First-principles data

[r2SCAN] VCuCl2F (C2/m), at a pressure of 1.5 GPa: volume = 17.3 A^3/atom
[LAK] InGaAl2P4 (Pm): volume = 22.2 A^3/atom
[spline MEAM (force field)] Mo (Im-3m), at 3 GPa: volume = 15.7 A^3/atom [observed: Mo (Im-3m) at ambient pressure: volume = 15.58 Å³/atom (diffraction)]
[PBE] MgHfSi2O7 (C2), -1.5% [010] uniaxial strain: volume = 11.6 A^3/atom